DFT results

crystal & space group & system & theory & remark & result & lab value \\
\hline
K4WO5 & I4 & +2% biaxial strain in the (110) plane & Hartree-Fock & doubtful: the cells may differ in a second way, such as a distortion that only some of them made, so their differences needn't come from the stated change & energy relative to the unstrained cell -1.890 meV/atom; mean in-plane stress, positive in tension -0.004 GPa & - \\
cubic CaSiO$_3$ perovskite & - & - & r²SCAN & - & bulk modulus 244 GPa & bulk modulus 246 GPa (perovskite, 298 K, extrapolated to zero pressure (unquenchable phase), K0' fixed at 4, XRD compression) \\
ZnLi$_2$SiS$_4$ & I$\bar{4}$ & - & PET-MAD-S 1.6 (machine-learned potential) & - & shear modulus (Hill average) 22.70 GPa; Young's modulus (Hill average) 58.65 GPa; elastic constant C11 66.84 GPa; elastic constant C12 30.85 GPa; elastic constant C13 40.59 GPa; elastic constant C33 65.51 GPa & - \\
CuSiS$_2$Se & C2/m & +1.2% equibiaxial strain in (001) & r²SCAN+rVV10 & - & lattice constant a 12.88 Å; lattice constant b 3.428 Å; lattice constant c 9.501 Å; density 3.731 g/cm³; mean distance to the nearest neighbour 2.199 Å; shortest distance from Se to its first shell of neighbours 2.279 Å & - \\
CaGe4O9 & C2 & +1% biaxial strain in the (010) plane, other dimensions held & r²SCAN & doubtful & hole mass (harmonic mean over directions) 5.566 m_e & - \\
Ga$_5$Ir$_2$ & C2/c & - & GGA-PBEsol & - & lowest optical phonon at the zone centre (negative if imaginary) 67.42 cm⁻¹ & - \\
ilmenite-type MgGeO$_3$ & R$\bar{3}$ & under uniaxial strain of -1% in the [1$\bar{1}$00] direction & DD-RSH-CAM & - & calculated smallest direct gap 7.943 eV & unstrained MgGeO3 (Pbca): optical gap 5.68 eV (polycrystal, 295 K, diffuse reflectance) \\
CCl$_3$F$_3$Si & C2/m & - & r²SCAN+SOC & - & calculated smallest direct gap 6.970 eV & - \\